First-principles data

Compound & Symmetry & experimental value & Theory & Remark & Result \\
\hline
tetragonal Fe2GeSiU & I4mm & - & r2SCAN & - & maximum local magnetic moment 2.65 Bohr magnetons; magnetization 0.33 T; abs(P(EF)) 38 %; energy of the lowest non-ferromagnetic order relative to the ferromagnetic state -49 meV per magnetic atom \\
hexagonal LaMgSi & P63/mmc & - & r2SCAN & - & maximum local magnetic moment 0.22 Bohr magnetons; magnetization 0.10 T; abs(P(EF)) 1 %; energy of the lowest non-ferromagnetic order relative to the ferromagnetic state 9 meV per magnetic atom \\
tetragonal CoKO2 & I-42d & - & r²SCAN+U & - & maximum local magnetic moment 2.73 Bohr magnetons; magnetization 0.00 T; energy of the lowest non-ferromagnetic order relative to the ferromagnetic state -228 meV per magnetic atom \\
trigonal In2N2Ti3 & P-3m1 & - & r2SCAN & the magnetic order is undecided & maximum local magnetic moment 0.09 Bohr magnetons; magnetization 0.04 T; abs(P(EF)) 11 %; energy of the lowest non-ferromagnetic order relative to the ferromagnetic state 1 meV per magnetic atom \\
tetragonal Al5Mn4Sn & P4/nmm & - & r2SCAN & - & maximum local magnetic moment 3.16 Bohr magnetons; magnetization 0.00 T; abs(P(EF)) 0.0 %; energy of the lowest non-ferromagnetic order relative to the ferromagnetic state -29 meV per magnetic atom \\
cubic FeSi53 & F-43m & - & r2SCAN & - & maximum local magnetic moment 2.90 Bohr magnetons; magnetization 0.00 T; abs(P(EF)) 0.0 %; energy of the lowest non-ferromagnetic order relative to the ferromagnetic state -38 meV per magnetic atom \\
monoclinic Ba4Cu2O7 & C2/m & - & r2SCAN & the magnetic order is undecided & maximum local magnetic moment 0.25 Bohr magnetons; magnetization 0.04 T; abs(P(EF)) 63 %; energy of the lowest non-ferromagnetic order relative to the ferromagnetic state 0.0 meV per magnetic atom \\
rhombohedral Al8GdSr3 & R3m & - & r2SCAN & the magnetic order is undecided & maximum local magnetic moment 7.28 Bohr magnetons; magnetization 0.00 T; abs(P(EF)) 0.0 %; energy of the lowest non-ferromagnetic order relative to the ferromagnetic state -3 meV per magnetic atom \\
rhombohedral AsSSeTa & R-3m & - & r2SCAN & the magnetic order is undecided & maximum local magnetic moment 0.34 Bohr magnetons; magnetization 0.09 T; abs(P(EF)) 55 %; energy of the lowest non-ferromagnetic order relative to the ferromagnetic state 0.0 meV per magnetic atom \\
hexagonal AcS & P63/mmc & - & r²SCAN+rVV10 & - & maximum local magnetic moment 0.12 Bohr magnetons; magnetization 0.00 T; abs(P(EF)) 0.0 %; energy of the lowest non-ferromagnetic order relative to the ferromagnetic state -48 meV per magnetic atom \\
cubic Ca3NPo & Pm-3m & - & r²SCAN+rVV10 & the magnetic order is undecided & maximum local magnetic moment 0.02 Bohr magnetons; magnetization 0.02 T; abs(P(EF)) 7 % \\
tetragonal CoMnO6Sr2 & P4/mmm & - & r²SCAN+U & - & maximum local magnetic moment 2.60 Bohr magnetons; magnetization 0.00 T; abs(P(EF)) 0.0 %; energy of the lowest non-ferromagnetic order relative to the ferromagnetic state -14 meV per magnetic atom \\
monoclinic FeNi2Se4 & C2/m & - & r2SCAN & - & maximum local magnetic moment 3.31 Bohr magnetons; magnetization 0.16 T; abs(P(EF)) 62 %; energy of the lowest non-ferromagnetic order relative to the ferromagnetic state 25 meV per magnetic atom \\
orthorhombic B4Gd2Ru5 & Fmmm & - & r2SCAN & - & maximum local magnetic moment 7.10 Bohr magnetons; magnetization 1.03 T; abs(P(EF)) 2 %; energy of the lowest non-ferromagnetic order relative to the ferromagnetic state 5 meV per magnetic atom \\
rhombohedral Eu2IP & R-3m & - & r²SCAN+rVV10 & the magnetic order is undecided & maximum local magnetic moment 6.80 Bohr magnetons; magnetization 1.32 T; abs(P(EF)) 99 %; energy of the lowest non-ferromagnetic order relative to the ferromagnetic state 3 meV per magnetic atom \\
tetragonal Cu2Hg3Ni2Ti4 & I4/mmm & - & r2SCAN & the magnetic order is undecided & maximum local magnetic moment 0.65 Bohr magnetons; magnetization 0.00 T; abs(P(EF)) 0.0 %; energy of the lowest non-ferromagnetic order relative to the ferromagnetic state -2 meV per magnetic atom \\
rhombohedral GdNi3 & R-3m & saturation moment per atom 1.637 μB & r2SCAN & - & maximum local magnetic moment 7.14 Bohr magnetons; magnetization 1.34 T; abs(P(EF)) 37 % \\
Ni2RhZn2 & Cmmm & - & r2SCAN & the magnetic order is undecided & maximum local magnetic moment 0.74 Bohr magnetons; magnetization 0.16 T; abs(P(EF)) 56 %; energy of the lowest non-ferromagnetic order relative to the ferromagnetic state 7 meV per magnetic atom \\
rhombohedral Ba4Li3P2Pd & R3m & - & r2SCAN & - & maximum local magnetic moment 0.10 Bohr magnetons; magnetization 0.03 T; abs(P(EF)) 12 % \\
orthorhombic AgSn2Y5 & Cmcm & - & r2SCAN & - & maximum local magnetic moment 0.06 Bohr magnetons; magnetization 0.02 T; abs(P(EF)) 2 %; energy of the lowest non-ferromagnetic order relative to the ferromagnetic state 5 meV per magnetic atom \\
tetragonal AsTeU & I4/mmm & ordered moment 1.59 μB (for U, at liquid helium temperature, by neutron diffraction), saturation moment per atom 0.43 μB (magnetization) & r2SCAN & the magnetic order is undecided & maximum local magnetic moment 2.34 Bohr magnetons; magnetization 0.36 T; abs(P(EF)) 76 %; energy of the lowest non-ferromagnetic order relative to the ferromagnetic state 3 meV per magnetic atom \\
La2OsSiAs & C2/m & - & r2SCAN & the magnetic order is undecided & maximum local magnetic moment 0.06 Bohr magnetons; magnetization 0.02 T; abs(P(EF)) 20 %; energy of the lowest non-ferromagnetic order relative to the ferromagnetic state 1 meV per magnetic atom \\
tetragonal CdPd2Tm5 & I4/mcm & - & r2SCAN & 4f moments left out & maximum local magnetic moment 0.04 Bohr magnetons; magnetization 0.03 T; abs(P(EF)) 1 % \\
half-Heusler CoSbV & - & saturation moment per atom 0.06 μB (C1b, annealed at 850 C, weak itinerant ferromagnet, static magnetization) & r2SCAN & - & maximum local magnetic moment 1.56 Bohr magnetons; magnetization 0.24 T; abs(P(EF)) 100 % \\
AgCdSb2O7 & Imma & - & r2SCAN & - & maximum local magnetic moment 0.45 Bohr magnetons; magnetization 0.00 T; energy of the lowest non-ferromagnetic order relative to the ferromagnetic state -17 meV per magnetic atom \\
Ti3Nb7Ge6 & P-62m & - & r2SCAN & the magnetic order is undecided & maximum local magnetic moment 0.34 Bohr magnetons; magnetization 0.10 T; abs(P(EF)) 10 %; energy of the lowest non-ferromagnetic order relative to the ferromagnetic state 1 meV per magnetic atom \\
tetragonal Ba3Ca2LaSi3 & P4/nmm & - & PBE & - & maximum local magnetic moment 0.19 Bohr magnetons; magnetization 0.03 T; abs(P(EF)) 74 %; energy of the lowest non-ferromagnetic order relative to the ferromagnetic state 0.0 meV per magnetic atom \\
tetragonal B4Co4Sc & I41/acd & - & r2SCAN & - & maximum local magnetic moment 0.60 Bohr magnetons; magnetization 0.32 T \\
trigonal Al4C5Y3 & P3m1 & - & r2SCAN & the magnetic order is undecided & maximum local magnetic moment 0.57 Bohr magnetons; magnetization 0.07 T; abs(P(EF)) 80 %; energy of the lowest non-ferromagnetic order relative to the ferromagnetic state 0.6 meV per magnetic atom \\
monoclinic BaCuLaO4 & C2/m & - & r2SCAN & - & maximum local magnetic moment 0.74 Bohr magnetons; magnetization 0.00 T; energy of the lowest non-ferromagnetic order relative to the ferromagnetic state -55 meV per magnetic atom \\
CaMgNi4 & F-43m & - & r2SCAN & - & maximum local magnetic moment 0.39 Bohr magnetons; magnetization 0.19 T; abs(P(EF)) 46 %; energy of the lowest non-ferromagnetic order relative to the ferromagnetic state 9 meV per magnetic atom \\
tetragonal GdPRu & P4/nmm & - & r2SCAN & - & maximum local magnetic moment 7.22 Bohr magnetons; magnetization 0.00 T; abs(P(EF)) 0.0 %; energy of the lowest non-ferromagnetic order relative to the ferromagnetic state -39 meV per magnetic atom \\